Simulation summary

According to MACE-MPA-0 (machine-learned potential), Pd3Si (Pm-3m) has an average volume per atom of 15 A^3/atom. At the r²SCAN level, Zr<sub>2</sub>CoNi<sub>3</sub>Ge<sub>3</sub> (Amm2) (-1% biaxial strain in the (001) plane) shows an average volume per atom of 14 A^3/atom. According to rev-vdW-DF2, PtSSe (R3m) (R3m order with 12% unlike pairs) has an average volume per atom of 20 A^3/atom. According to CHGNet 0.3.0 (machine-learned potential), strontium nickel tungstate (I4/m) (-1% uniaxial strain along [001]) has an average volume per atom of 13 A^3/atom. Experimentally, unstrained Sr2NiWO6 (I4/m) has a volume of 12.22 Å³/atom (diffraction). At the HSE06 level, CdGePAs (C2) shows an average volume per atom of 24 A^3/atom. According to PBEsol, Li2CaAsP (Cm) (remark: doubtful: it relaxed to a cell whose proportions differ from the given one's by over 8%) has an average volume per atom of 18 A^3/atom. According to LDA, CrCo4Ga3 (P4/mmm) (at 8 GPa) has an average volume per atom of 11 A^3/atom. At the HSE06 level, Na<sub>2</sub>Zn<sub>7</sub>Al (P-4m2) shows an average volume per atom of 19 A^3/atom. At the PBEsol level, MgLaIrGe2 (I-4m2) (+3.6% uniaxial strain along [001]) shows an average volume per atom of 19 A^3/atom. At the r²SCAN+D3(BJ) level, TaTe2 (Fmm2) shows an average volume per atom of 28 A^3/atom. Experimentally, TaTe2 (C2/m) has a volume of 26.32 Å³/atom (diffraction). According to PBEsol, Rb<sub>3</sub>NaAu<sub>2</sub>Bi<sub>2</sub> (Pm) has an average volume per atom of 35 A^3/atom. According to PBEsol, Y<sub>4</sub>SnBiS<sub>2</sub> (P2/m) has an average volume per atom of 25 A^3/atom. At the PET-OMat-S (machine-learned potential) level, W<sub>2</sub>InC (P6<sub>3</sub>/mmc) shows an average volume per atom of 15 A^3/atom. At the PBEsol level, Co<sub>2</sub>AuSn (P4/mmm) (-1% biaxial strain in the (100) plane) shows an average volume per atom of 14 A^3/atom. According to MACE-MPA-0+D3(BJ) (machine-learned potential), BaTiAs2 (Cmcm) has an average volume per atom of 25 A^3/atom. At the r²SCAN level, Nb<sub>2</sub>Ir<sub>5</sub>Mn (Amm2) shows an average volume per atom of 15 A^3/atom. At the PET-OMAD-S (machine-learned potential) level, zinc(II) sulfide (Pm-3m) shows an average volume per atom of 15 A^3/atom. Experiment gives ZnS (8-layer polytype, P63mc) a volume of 19.71 Å³/atom (diffraction). According to HSE06, Sr<sub>2</sub>TaNbN<sub>2</sub>O<sub>4</sub> (P4cc) has an average volume per atom of 13 A^3/atom. At the PET-OMAD-S (machine-learned potential) level, Ta<sub>2</sub>Co<sub>3</sub>NiSi<sub>6</sub> (R3m) (at 12 GPa) shows an average volume per atom of 13 A^3/atom. At the r²SCAN level, PtPdV<sub>6</sub>Si<sub>4</sub> (Pm) shows an average volume per atom of 13 A^3/atom. According to SevenNet-l3i5 (machine-learned potential), Co<sub>4</sub>AuSn<sub>5</sub> (P4/mmm) has an average volume per atom of 17 A^3/atom. At the LDA level, orthorhombic potassium metaaluminate (+1.6% biaxial strain in the (001) plane) shows an average volume per atom of 14 A^3/atom. Experiment gives unstrained KAlO2 (Pbca) a volume of 14.35 Å³/atom (diffraction). At the HSE06 level, Ru3CoNiAl5 (P4mm) (at 12 GPa) shows an average volume per atom of 12 A^3/atom. According to PBEsol, TiRuAl (Amm2) (-3% uniaxial strain along [001]) has an average volume per atom of 15 A^3/atom. At the PBEsol level, MgMn2SSe2 (Imm2) (remark: not the ground state) shows an average volume per atom of 24 A^3/atom. According to r²SCAN-L, AgAu<sub>2</sub>Sb (Pmmm) has an average volume per atom of 22 A^3/atom. According to r²SCAN, RuNiF<sub>6</sub> (R-3) has an average volume per atom of 12 A^3/atom. According to r²SCAN, Mo<sub>4</sub>V (I4/m) has an average volume per atom of 15 A^3/atom. At the SevenNet-l3i5 (machine-learned potential) level, VFeCoAg (Pmmm) shows an average volume per atom of 13 A^3/atom. At the PBEsol level, MgZrCoIn (F-43m) shows an average volume per atom of 17 A^3/atom. According to PBEsol, CoAu<sub>5</sub>Ga<sub>2</sub>Bi<sub>2</sub> (P3m1) has an average volume per atom of 20 A^3/atom. According to optB88-vdW, Nb2WMoSe8 (Pmm2) (+1.5% uniaxial strain along [100]) has an average volume per atom of 23 A^3/atom.